α-Ta2C in P-3m1, -1.2% biaxial strain in the (0001) plane / GGA-PBEsol (remark: without LO-TO splitting) / highest zone-center phonon: 683 cm⁻¹
cubic Ag1 Zn1 in Pm-3m, fixed AgCd cell / MS2 / density of states within about 0.2 eV of the Fermi level: 0.263 states/eV per atom / mean Fermi velocity: 14.62 10⁵ m/s
orthorhombic Ge3 Sn1 Te4 in Cmmm / PET-OMat-S (machine-learned potential) / volume: 28.5 Å³ per atom
tetragonal B2 N1 P1 in P-4m2 / PW91 / electron effective mass: 0.31 electron masses
tetragonal As1 Br1 Na1 Y1 in P4/mmm, under biaxial strain of -3% in the (001) plane / GGA-PBEsol (remark: doubtful) / density of states within about 0.2 eV of the Fermi level: 0.038 states/eV per atom
rhombohedral Mo1 Na2 O6 Zr1 in R3 / PET-MAD-S 1.6+D3(BJ) (machine-learned potential) / elastic constant C44: 50.90 GPa
NbIrCoNi in Pmmm / GGA-PBEsol (remark: without LO-TO splitting) / highest zone-center phonon: 255 cm⁻¹
tetragonal Co1 Fe2 Mn2 Ni3 in P4mm, at 5 GPa / WC (remark: doubtful) / magnetic moment: 0.93 μB per atom
trigonal Mo1 S1 Te1 in P3m1, under biaxial strain of +1% in the (0001) plane / rVV10 / strain normal to the (0001) plane: -0.494 %
K2AgTlI6 in Fm-3m, at 2 GPa / GGA-PBE / volume: 39.7 Å³ per atom
Ti3Cr2N5 in C2/m, +1.6% biaxial strain in the (010) plane, other dimensions held / GGA-PBE / density of states within about 0.2 eV of the Fermi level: 0.381 states/eV per atom / spin polarisation near the Fermi level: -9.07 % / largest spin moment on one atom: 2.476 μB
BaSrTi2O6 in Amm2, +1% biaxial strain in the (001) plane / HSE06 / theoretical smallest direct gap: 3.718 eV; vs experiment: BaSrTi2O6 (alloy, Pm-3m): smallest direct gap = 3.96 eV (film, optical transmittance)
tetragonal Al2 Ga1 Sb3 in I-4m2, -1% uniaxial strain parallel to [001] / MACE-MPA-0 (machine-learned potential) / lowest optical phonon at the zone centre (negative if imaginary): 59.64 cm⁻¹
monoclinic Ni1 Ru1 Si2 in P21, -1.6% uniaxial strain parallel to [001] / GGA-PBEsol / theoretical band gap: 0.00 eV
orthorhombic O5 S1 V1 in Pnma / SevenNet-l3i5 (machine-learned potential) / volume: 13.6 Å³ per atom; vs experiment: volume = 11.70 Å³/atom (292 K, diffraction)
PbSn in I-4m2 / optB88-vdW (remark: without LO-TO splitting) / highest zone-center phonon: 95 cm⁻¹
Ga2Al2PSb3 in Pm, +2.25% biaxial strain in the (001) plane / GGA-PBEsol / lowest optical phonon at the zone centre (negative if imaginary): 44.02 cm⁻¹
cubic Ga1 Pb1 in Pm-3m / SCAN / density of states within about 0.2 eV of the Fermi level: 0.444 states/eV per atom / mean Fermi velocity: 14.40 10⁵ m/s
rhombohedral Cd1 Mg1 S2 in R3m, under biaxial strain of +3% in the (10-10) plane, other dimensions fixed / GGA-PBE / theoretical band gap: 1.70 eV
Hg2TeS in R-3m / vdW-DF-cx / volume: 23.4 Å³ per atom
tetragonal HgTe (mercuric telluride) in I-4m2 / PW91 / density of states within about 0.2 eV of the Fermi level: 0.391 states/eV per atom / mean Fermi velocity: 11.09 10⁵ m/s
cubic Cs2 Hg1 Se1 in Pm-3m / GGA-PBEsol / formation energy: -0.69 eV per atom
rhombohedral Bi1 Fe2 O6 Ti1 in R3, +2.4% strain along [1-100], no Poisson relaxation / PET-OMat-S (machine-learned potential) (remark: not the ground state) / energy relative to the unstrained cell: 4.998 meV/atom / uniaxial stress, positive in tension: 5.365 GPa
hexagonal Nb2 S1 Se3 in P-6m2, under biaxial strain of +1.5% in the (0001) plane, other dimensions fixed / LDA (remark: doubtful) / density of states within about 0.4 eV of the Fermi level: 0.723 states/eV per atom